r2SCAN run on ordered AcSe0.5S0.5 (10-14) surface (No. 166) finished: surface energy γ = 0.6 J/m^2
HSE06 run on Sn2GeO6 (P21/c) finished: theoretical band gap Eg = 3.3 eV
r2SCAN run on In2 Pd1 Rh1 (110) surface (No. 225) finished: r2SCAN molecular adsorption energy of H2 = -0.19 eV
r2SCAN run on Hf1 Mo7 (No. 12) finished: cell volume per atom = 16 A^3/atom
r2SCAN run on Be1 Pt1 (No. 198) finished: D_calc = 14.34 g/cm3, formation energy with respect to competing phases = 111 meV per atom, cohesive energy Ec = 5.39 eV/atom, total DOS at the Fermi energy = 0.28 per eV per atom
HSE06 run on As2 Mg2 Sr1 (No. 62) finished: theoretical direct band gap = 2.11 eV
r2SCAN run on Bi1 Nb1 O4 (010) surface (No. 15) finished: surface energy γ = 0.5 J/m^2
r2SCAN run on La1 Ru3 Th2 (No. 59) finished: magnetization M = 0.0 μ_B/atom
r2SCAN run on Co1 Ir3 (No. 139) finished: maximum local moment m_max = 2.08 Bohr magnetons, saturation magnetisation μ_0M_s = 0.57 T, abs((N_↑ − N_↓)/(N_↑ + N_↓)) at EF = 22 %, FM stabilisation energy against the most favourable competing order = 5 meV per magnetic atom
r2SCAN+rVV10 run on CsSc18As12Te9 (P-62m) finished: surface energy weighted by Wulff facet area fractions = 0.43 J/m^2, dominant facet family's share of the equilibrium crystal shape (ECS) area = 67 %, Wulff shape flatness = 3.63, equilibrium crystal shape (ECS) elongation = 1, sphericity (Wulff construction) = 0.69, formation energy of a 5-nanometer particle = -1.384 eV/atom
an optimally tuned hybrid (PBE-based) run on LiAg2CuSi2S6 (Pc) finished: tuned short-range exact-exchange mixing parameter = 38.2 %, quadratic spread of the Wannier function used to tune the functional = 2.03 Å²
r2SCAN+D4 run on Bi4 Pt1 Te3 (No. 166) finished: cell volume per atom = 32 A^3/atom
r2SCAN+U, Reuss's bound at 300 K run on Ca3 Mn8 O16 Sr1 (No. 6) finished: r2SCAN+U Reuss bulk modulus BR at 300 K = 114.1 GPa
HSE06 run on Al1 Cu2 Ga1 O4 (No. 15) finished: magnetization M = 0.0 μ_B/atom
r2SCAN+rVV10 run on K3 Sb6 Te4 Ti8 (No. 166) finished: magnetization M = 0.0 μ_B/atom
r2SCAN+rVV10 run on O49 Te24 (No. 1) finished: self-trapping energy for holes = 1.30 eV, energy of the self-trapped hole level above the valence band maximum = 2.40 eV
r2SCAN+rVV10 run on K3 O1 Sb1 (No. 8) finished: cell volume per atom = 30 A^3/atom
r2SCAN+rVV10 run on As1 B1 O3 (No. 147) finished: magnetization M = 0.0 μ_B/atom
r2SCAN run on SrO2 (I41/acd) finished: cell volume per atom = 14 A^3/atom; vs expt.: SrO2 (I4/mmm): volume = 13.76 Å³/atom (diffraction)
r2SCAN+rVV10 run on Al5 Ga1 S2 Se10 Zn3 (No. 5) finished: D_calc = 4.27 g/cm3, formation energy with respect to competing phases = 34 meV per atom, cohesive energy Ec = 3.80 eV/atom
r2SCAN+rVV10 run on Ge1 Na4 P4 Sn3 (No. 156) finished: elastic shear modulus = 22 GPa, Young's modulus E = 55 GPa
r2SCAN+rVV10 run on S12 Se2 Zr7 (No. 147) finished: cell volume per atom = 23 A^3/atom
r2SCAN run on B2 Mg1 O5 Sr1 (No. 1) finished: theoretical direct band gap = 6.05 eV
HSE06 run on Ca1 Hf2 Na1 O9 Sr1 Ta1 (No. 62) finished: cell volume per atom = 13 A^3/atom